Calculated properties

Calculations on Pd substituting for Pt in L10 PtZn in P4/mmm (25% Pd) with PBE yield a lattice parameter along the a axis of 2.891 angstrom, a lattice parameter c of 3.486 angstrom, a mean distance between the dopant and its 12 nearest neighbours of 2.755 angstrom and a volumetric strain based on volume per atom of -0.376 %.
Calculations on a substitutional Sn impurity at the Ge site (Sn_Ge) (site 1 of 2) in ordered Si₂.₅Ge₁.₅C in C2 (1 in 9) with PBE yield an energy of substitution of 0.46 eV.
With r2SCAN, we obtain for a (110)-oriented ZrPtGe surface in F4̄3m (8.7 Å film) (remark: doubtful: it includes the strain energy of another functional's geometry) a surface energy per unit area of 2.07 J m⁻².
Calculations on a neutral N monovacancy (V_N) (next to 5 Ti and 1 Zr) in ZrTi₅N₆ in C2/m (36-atom cell, from the pure elements) with PBEsol yield a formation energy of 2.80 eV.
Calculations on V2RuCoSi2 in Pmn21 with r2SCAN yield a near-Fermi-level density of states (DOS, window half-width ≈ 0.4 eV) of 0.797 states/eV per atom.
Calculations on Al₄P₃N in P4̄3m with PBE yield a bulk modulus of 97 GPa.
Calculations on Zn3CdTeSe2S in Cm with HSE06@PBE yield a calculated bandgap energy of 1.68 eV.
Calculations on a neutral W monovacancy (V_W) in WB in C2/c (32-atom cell, B-rich) with LDA yield a formation energy of 0.87 eV.
Calculations on a (110)-oriented alpha-LiBi surface (7.1 Å film) with r2SCAN yield a near-Fermi-level density of states (DOS, window half-width ≈ 0.2 eV) of 0.508 states/eV per atom.
With PBEsol, we obtain for a neutral Al vacancy (site 2 of 4) in InAl2N3 in Cm (36-atom cell) a total spin moment per cell of 3 μ_B and a highest spin magnetic moment among all atomic sites of 0.441 μ_B.
Calculations on a (100)-oriented ordered Ga₀.₅Al₀.₅P surface in P4̄m2 (5.8 Å film) with HSE06@PBE yield a valence band maximum below the vacuum level of 6.02 eV.
Calculations on Ca₆Ge₂SO in Fm3̄m with PBE yield a bulk modulus of 47 GPa.
With LAK, we obtain for a (010)-oriented ordered In₀.₂Ga₀.₄Al₀.₄As surface in Cm (8.2 Å film) a valence band maximum below the vacuum level of 5.44 eV.
Calculations on InTe-II with PBEsol yield a near-Fermi-level density of states (DOS, window half-width ≈ 0.2 eV) of 0.498 states/eV per atom and an average band velocity magnitude at EF of 9.387 10⁵ m/s.
Calculations on a neutral S vacancy (3-fold site) in a sheet of TiS3 (32-atom cell) with r2SCAN (remark: doubtful) yield an electron affinity of 5.21 eV.
With PW91, we obtain for a (001) film of Co2Ni2Cu (about 12 Å thick (on the ordered crystal's own axes), with Pt for the outermost Co) a net magnetic moment μ of 0.57 μB per atom.
Calculations on a (001)-oriented surface of alabandite (MnS) (20.4 Å film) with PBE (remark: not the ground state) yield an average distance from each atom to its closest neighbor of 2.523 angstrom, an extent of the slab's atomic coordinates along the surface normal of 18.04 angstrom and a minimum interatomic distance of 2.499 angstrom.
Calculations on Al₆PSb₄As in Pm with PET-OMat-S (machine-learned potential) yield an E_f of -0.24 eV per atom.
Calculations on a (010)-oriented ordered Ga₀.₅Al₀.₅As surface in Pmc2₁ (6.9 Å film) with PBE0@PBE yield an electron affinity of 3.17 eV.
With PBE, we obtain for the (11-20) surface of SnPbGe2 in R3m (8.9 Å film) an average distance from each atom to its closest neighbor of 2.715 angstrom, an extent of the slab's atomic coordinates along the surface normal of 7.600 angstrom and a minimum interatomic distance of 2.670 angstrom.
With PBEsol, we obtain for Y substituting for Th in ThWB4 in Cmmm (1 in 4) a near-Fermi-level density of states (DOS, window half-width ≈ 0.4 eV) of 0.282 states/eV per atom.
With PBEsol, we obtain for pyrite-type PtSb2 in Pa-3 a lattice parameter along the a axis of 6.459 angstrom, a crystal density of 10.81 g/cm³, an average distance from each atom to its closest neighbor of 2.676 angstrom and a minimum interatomic distance of 2.676 angstrom. In the lab, it shows a = 6.442 Å (diffraction) and a density of 10.964 g/cm³ (300 K).
Calculations on Sr₃P₄ in Fdd2 with r2SCAN yield a calculated smallest valence-to-conduction band gap at the same k-point of 1.256 eV.
With GFN1-xTB (tight binding), we obtain for Ge₇C in P4̄3m a near-Fermi-level density of states (DOS, window half-width ≈ 0.4 eV) of 0.134 states/eV per atom, a Hill shear modulus of 36.22 GPa, an E_VRH of 94.97 GPa, a highest Γ-point phonon frequency of the simulation cell of 310.7 1/cm, a ΔE_mix vs. Fd3̄m C and Fd3̄m Ge of 428.7 meV atom⁻¹ and a polycrystalline Poisson's ratio ν (Hill average) of 0.311.
With PBE, we obtain for a (0001)-oriented ordered Zr₀.₂₅Ti₀.₇₅ surface in P6₃/mmc (9.4 Å film) a workfunction of 4.33 eV.
With MS2, we obtain for ilmenite CdSnO₃ (remark: doubtful) a hole effective mass (harmonic mean over directions) of 2.585 m_e.
With MEAM (force field), we obtain for the (110) surface of Pd in Fm-3m (8.2 Å film) a surface energy per unit area of 1.73 J m⁻². In the lab, Pd (fcc, Fm-3m) shows a mean surface energy of 2.1 J/m².
With PBEsol, we obtain for neutral Hf on the In site (Hf_In) in Hf₂InC MAX phase (32-atom cell) a near-Fermi-level density of states (DOS, window half-width ≈ 0.4 eV) of 0.405 states/eV per atom.
With rVV10, we obtain for the neutral Li interstitial (Liᵢ) in LaYH₆O₆ in P6̄ (28-atom cell) a total spin moment per cell of 0.974 μ_B and a highest spin magnetic moment among all atomic sites of 0.050 μ_B.
Calculations on a neutral Ag monovacancy (V_Ag) in Ag₃Cd in P6₃/mmc (24-atom cell, Ag-rich) with PBEsol yield a formation energy of 0.72 eV.
Calculations on NaLiNb2O6 in R3 with PW91 yield an E_f of -2.71 eV per atom.
Calculations on the (10-10) surface of PtTe2 in P-3m1 (3.5 Å film) with PBE yield a surface energy per unit area of 0.25 J m⁻².